Computed values

Al5P2As3 in Cm, (010) surface, 7.9 Å film
functional: HSE03
calculated direct band gap: 1.968 eV

Mg2ZnO3 (magnesium zinc oxide) in P-3m1
functional: GLLB-SC
calculated energy gap: 5.61 eV

Al2AsP in P-4m2
functional: GGA-PBE
remark: doubtful: it includes the strain energy of another functional's geometry
energy of mixing ΔE_mix (reference states: AlP and AlAs, both in space group F-43m): 8.167 meV per atom

spinel cadmium gallium oxide
functional: r²SCAN
arithmetic mean of the Voigt and Reuss shear moduli: 58.63 GPa
modulus of elasticity (Hill average): 158.8 GPa
C11: 222.9 GPa
C12: 161.6 GPa
C44: 90.31 GPa

Co-Fe compound CoFe in Cmmm, (100)-oriented surface, film thickness 8.4 Å
functional: GGA-PBEsol
calculated energy gap: 0.00 eV
experiment: bulk CoFe (phase not stated): band gap = 0 eV (metallic, no gap)

matlockite-type BaFI
functional: GGA-PBEsol
average volume per atom: 28.0 Å³/atom
experiment: volume = 28.74 Å³/atom (diffraction)

ZnCl2 in P42/nmc, sheet, 5 layers
functional: r²SCAN+D3(BJ)
electron affinity χ: 3.52 eV

Ba4ZrSnTi2O12 in Pmm2
functional: SevenNet-0 (machine-learned potential)
vt (polycrystal): 3.444 km s⁻¹
Debye temperature from elastic wave velocities: 468.2 K

Pb7S5Te2 in P-1, Sb substitutional on Pb (Sb(Pb)) (next to 5 S and 1 Te), on 1 of 14 sublattice sites
functional: GGA-PBEsol
lattice parameter a: 4.308 Å
lattice constant b: 7.398 Å
unit-cell parameter c: 12.74 Å
average of the 6 shortest interatomic distances from the doping site: 2.874 Å
per-atom volume change ΔV/V0: -0.663 %

D023 titanium trialuminide, (100)-oriented surface, film thickness 7.8 Å
functional: MEAM (force field)
surface energy per unit area: 1.51 J/m²

TaNbC2 (tantalum niobium carbide) in C2/m
functional: SevenNet-0 (machine-learned potential)
min. optical phonon freq. at Γ (imag. as negative): 69.64 cm-1

RuTiO4 (ruthenium titanium oxide) in Cmmm
functional: WC
DOS within ~0.2 eV of EF: 0.584 states/eV per atom
spin polarisation in the vicinity of the Fermi level: -36.17 %
maximum local spin moment: 0.782 μB

Ag2InN2I in I-4m2, (100)-oriented surface, film thickness 4.3 Å
functional: GGA-PBEsol
DOS within ~0.2 eV of EF: 0.743 states/eV per atom

sulvanite-type Cu3TaSe4 in P-43m, neutral Cu vacancy, 32-atom cell, from the pure elements
functional: GGA-PBE
defect formation enthalpy ΔHf: 0.98 eV

W2SeTe3, freestanding sheet
functional: r²SCAN
remark: doubtful
ionization potential: 4.61 eV

La4BiSb (lanthanum bismuth antimonide) in I4mm, (100)-oriented surface, film thickness 9.4 Å
functional: GGA-PBE
surface energy per unit area: 0.77 J/m²

In6As5Sb in Pm, Se substitutional on As (Se(As)) (site 4 of 5), on 1 of 10 sublattice sites
functional: PET-MAD-S 1.6 (machine-learned potential)
substitutional energy: -0.51 eV

gamma-indium(II) selenide in R3m, freestanding sheet, 2L
functional: rev-vdW-DF2
electron affinity χ: 4.88 eV
experiment: InSe (layered, R3m): electron affinity = 4.45 eV (few layers)

Ga3P3H2 in R3m, freestanding sheet, 1L nanosheet
functional: HSE
calculated energy gap: 2.21 eV

CaZnCd2O4 (calcium zinc cadmium oxide) in P-42m
functional: MACE-MPA-0 (machine-learned potential)
vt (polycrystal): 2.005 km s⁻¹
Debye temperature from elastic wave velocities: 268.2 K

AlB2 (aluminium diboride) in P6/mmm, Cd substitutional on Al (Cd(Al)), on 1 of 8 sublattice sites
functional: GGA-PBEsol
lattice parameter a: 3.027 Å
unit-cell parameter c: 3.332 Å
average of the 12 shortest interatomic distances from the doping site: 2.480 Å
per-atom volume change ΔV/V0: 4.065 %

CuPt-ordered GaInAs2, (11-20)-oriented surface, film thickness 4.2 Å
functional: r²SCAN+D3(BJ)
ionization potential: 5.45 eV

Mg3ZnO4 (magnesium zinc oxide) in R-3m, neutral Mg-on-Zn antisite defect (Mg(Zn)), cell size N_atoms = 32
functional: DFT-LDA
calculated maximum bandgap in the neighbourhood of the Fermi energy: 3.576 eV
calculated electronic gap between occupied and empty levels: 3.576 eV

YLuB4C4 in P4/m, neutral interstitial C (C(i)), 40-atom supercell, referenced to the pure elements
functional: GGA-PBEsol
defect formation enthalpy ΔHf: 3.29 eV

CdZn2In2O6 (cadmium zinc indium oxide) in R3m, neutral Zn-on-In antisite defect (Zn(In)) (5-fold site), cell size N_atoms = 44
functional: r²SCAN
calculated electronic gap between occupied and empty levels: 0.465 eV

B2 ruthenium monoaluminide, (110)-oriented surface, film thickness 6.4 Å
functional: GGA-PBE
DOS within ~0.2 eV of EF: 0.986 states/eV per atom

KCl (muriate of potash), (001)-oriented surface, film thickness 9.4 Å
functional: PET-OMAD-S (machine-learned potential)
surface energy per unit area: 0.13 J/m²
experiment: surface energy = 0.11 J/m² (single crystal, (001) face, 298 K, in air, cleavage)

K2PbSiTe4 in C2/m
functional: GGA-PBE
remark: without LO-TO splitting
highest Γ-point phonon frequency: 238 cm-1

Fe-Co compound FeCo4 in I4/mmm
functional: SevenNet-0 (machine-learned potential)
min. optical phonon freq. at Γ (imag. as negative): 107.2 cm-1

InGaAl2P4 in Pm, Sn substituting for In, 1 in 4
functional: DFT-LDA
calculated maximum bandgap in the neighbourhood of the Fermi energy: 1.117 eV
calculated electronic gap between occupied and empty levels: 0.000 eV

Zr2Br5Cl3 in P1
functional: DFT-LDA
average volume per atom: 28.2 Å³/atom

chalcopyrite ZnSiP2 in I-42d, (110) surface, 9.6 Å film
functional: HSE06@PBE
electron affinity χ: 4.40 eV